## Mo₃ReS₈ in P6̄m2
GFN1-xTB (tight binding) results
remark: doubtful: it relaxed to a cell whose proportions differ from the given one's by over 8%
atomic volume: 17.7 Å3/atom

## chalcopyrite cadmium silicon arsenide
DFT (r2SCAN) results
atomic volume: 24.0 Å3/atom

## AsB₄P₂Sb in R3m
DFT-PBE results
atomic volume: 13.9 Å3/atom

## tungsten
DFT-PBEsol results
atomic volume: 15.7 Å3/atom
observed: volume = 15.85 Å³/atom (diffraction)

## Nb₄Pb₃S₁₆Sr₃ in C2/m
PET-OMAD-S (machine-learned potential) results
atomic volume: 26.4 Å3/atom

## B₂SiTa₃ in P3̄m1, +1.6% uniaxial strain along [0001]
DFT (LDA) results
atomic volume: 13.3 Å3/atom

## gallium arsenide in P6₃/mmc
DFT-PBEsol results
atomic volume: 19.2 Å3/atom
observed: GaAs (F-43m): volume = 22.59 Å³/atom (diffraction)

## hydrophilite (calcium chloride)
SevenNet-0 (machine-learned potential) results
atomic volume: 29.3 Å3/atom
observed: volume = 28.09 Å³/atom (diffraction)

## AgMo in Cmmm, +3% uniaxial strain along [100]
DFT-PBEsol results
atomic volume: 15.8 Å3/atom

## AlAsInSb in Pm, +1.5% uniaxial strain along [100]
PBE+D3 results
atomic volume: 29.5 Å3/atom

## HfPtSe₄ in P2/m
r2SCAN+D3(BJ) results
atomic volume: 23.4 Å3/atom

## BeCdSeTe in P3m1
DFT (LDA) results
atomic volume: 24.1 Å3/atom

## orthorhombic magnesium silicon nitride
PET-OMat-S+D3(BJ) (machine-learned potential) results
atomic volume: 10.6 Å3/atom

## ordered Sc₀.₇₅In₀.₂₅N in Pmmm
SevenNet-l3i5 (machine-learned potential) results
atomic volume: 11.9 Å3/atom

## HgMgTe₃Zn in Imm2
DFT-PBEsol results
atomic volume: 31.9 Å3/atom

## α-quartz beryllium fluoride in P3₁21, +0.75% biaxial strain in the (0001) plane
MACE-MPA-0+D3(BJ) (machine-learned potential) results
atomic volume: 11.9 Å3/atom
observed: unstrained BeF2 (P3121): volume = 11.21 Å³/atom (100 K, diffraction)